Compound; Symmetry; experiment; Theory; Result
WC-type NbN; P-6m2; "NbN (hexagonal epsilon, P63/mmc): shear modulus = 201 GPa (ceramic, 300 K, ultrasonic measurements); NbN (phase not stated): Young's modulus = 493 GPa"; SevenNet-0 (machine-learned potential); "Hill shear modulus 152.5 GPa; Hill-averaged Young's modulus 394.1 GPa; elastic stiffness coefficient c11 472.8 GPa; elastic stiffness coefficient c12 210.8 GPa; elastic stiffness coefficient c13 196.1 GPa; elastic stiffness coefficient c33 742.7 GPa"
tetragonal TiPbSr2O6; P4/mmm; -; PBEsol; "Hill shear modulus 82.51 GPa; Hill-averaged Young's modulus 209.3 GPa; elastic stiffness coefficient c11 287.9 GPa; elastic stiffness coefficient c12 84.23 GPa; elastic stiffness coefficient c13 80.93 GPa"
rock-salt SnS; Fm-3m; SnS (Pnma): shear modulus = 23.11 GPa (polycrystal, 97% dense, ultrasonic speeds), Young's modulus = 39.6 GPa (ultrasonic pulse echo), Poisson's ratio = 0.251 (polycrystal, 97% dense, ultrasonic longitudinal and transverse speeds); r²SCAN; "Hill shear modulus 33.33 GPa; Hill-averaged Young's modulus 84.06 GPa; elastic stiffness coefficient c11 143.6 GPa; elastic stiffness coefficient c12 16.16 GPa; elastic stiffness coefficient c44 20.94 GPa; νH 0.261"
orthorhombic GeWO5; Pmc21; -; PET-OMat-S (machine-learned potential); "Hill shear modulus 85.76 GPa; Hill-averaged Young's modulus 223.7 GPa; νH 0.304; polycrystalline longitudinal sound velocity 6.973 km s⁻¹; isotropic aggregate VS 3.699 km s⁻¹; ΘD (elastic) 527.0 K"
cubic PtCuSb; F-43m; -; SevenNet-l3i5 (machine-learned potential); "Hill shear modulus 3.94 GPa; Hill-averaged Young's modulus 11.71 GPa; elastic stiffness coefficient c11 127.7 GPa; elastic stiffness coefficient c12 125.8 GPa; elastic stiffness coefficient c44 8.99 GPa; νH 0.485"
HfPbGeSiO8; P-1; -; PET-MAD-S 1.6 (machine-learned potential); "Hill shear modulus 108.8 GPa; Hill-averaged Young's modulus 280.4 GPa; νH 0.288; polycrystalline longitudinal sound velocity 6.828 km s⁻¹; isotropic aggregate VS 3.724 km s⁻¹; ΘD (elastic) 558.9 K"
monoclinic VTiTa2C4; P2/m; -; PET-OMAD-S (machine-learned potential); "Hill shear modulus 166.2 GPa; Hill-averaged Young's modulus 416.7 GPa"
Ga7AlSb8; Pmm2; -; LDA; "Hill shear modulus 34.21 GPa; Hill-averaged Young's modulus 85.36 GPa"
orthorhombic AlGa3N2P2; Cmm2; -; MACE-MPA-0 (machine-learned potential); "Hill shear modulus 40.06 GPa; Hill-averaged Young's modulus 104.6 GPa; νH 0.305; empirical Vickers hardness estimate 6.048 GPa; polycrystalline longitudinal sound velocity 5.760 km s⁻¹; isotropic aggregate VS 3.050 km s⁻¹"
W3ZrO8; P2/m; -; PET-OMAD-S (machine-learned potential); "Hill shear modulus 107.0 GPa; Hill-averaged Young's modulus 282.0 GPa"
orthorhombic MoWTa2C4; Amm2; -; PET-OMat-S (machine-learned potential); "Hill shear modulus 186.8 GPa; Hill-averaged Young's modulus 468.0 GPa; νH 0.253; polycrystalline longitudinal sound velocity 6.587 km s⁻¹; isotropic aggregate VS 3.789 km s⁻¹; ΘD (elastic) 563.3 K"
orthorhombic Ga3P2As; Imm2; -; PBE; "Hill shear modulus 47.43 GPa; Hill-averaged Young's modulus 116.4 GPa; νH 0.227; empirical Vickers hardness estimate 7.161 GPa; polycrystalline longitudinal sound velocity 5.523 km s⁻¹"